At the r2SCAN level, FeRhPtCu in P4mm shows a bulk modulus of 215 GPa.
Experimentally, LiCoPO4 (Pnma) has a volume of 10.15 Å³/atom (243 K, diffraction). According to r2SCAN+U, LiCoPO4 in Cmcm has a volume of 9.8 Å³ per atom.
According to r2SCAN, PmMg9Cd6Bi11 in Pm has a formation energy of -0.21 eV per atom.
According to r2SCAN, Ba6V2W2O17 in R-3m has a volume of 15.0 Å³ per atom.